Within r²SCAN, Ba3Mg4Zn2Sb6 in #157 (-0.8% axial strain in the [11-20] direction) is found to have a mean electron mass of 0.32 electron masses.

Fe2Co4Si3Ge in #25 was studied in PET-OMat-S (machine-learned potential), where its volume equals 12.1 Å³ per atom.

Within r2SCAN-L, Zr3TiSe8 in #215 is found to have a theoretical band gap of 0.44 eV.

In experiments on GaAs (F-43m), the volume is 22.59 Å³/atom (diffraction). SC16 GaAs was studied in GAM, where its volume equals 23.3 Å³ per atom.

NbSn2S3Te2Se in #8 was studied in MS0 (remark: doubtful: it includes the strain energy of another functional's geometry), where its energy of formation equals -0.39 eV per atom.

Within r²SCAN, Au8Sn3 in C2/m (remark: without LO-TO splitting) is found to have a top optical phonon of 156 cm⁻¹.

Sc3Li4 in I4/mmm was studied in r²SCAN, where its volume equals 21.5 Å³ per atom.

SrBiFeNbO6 in #146 was studied in PET-OMat-S (machine-learned potential) (remark: doubtful: the cell is unstable against strain in DFT), where its elastic constant C44 equals 38.96 GPa, its Poisson's ratio (Hill average) equals 0.308, its longitudinal speed of sound in a polycrystal equals 4.524 km/s, its transverse speed of sound in a polycrystal equals 2.384 km/s and its elastic Debye temperature equals 329.9 K.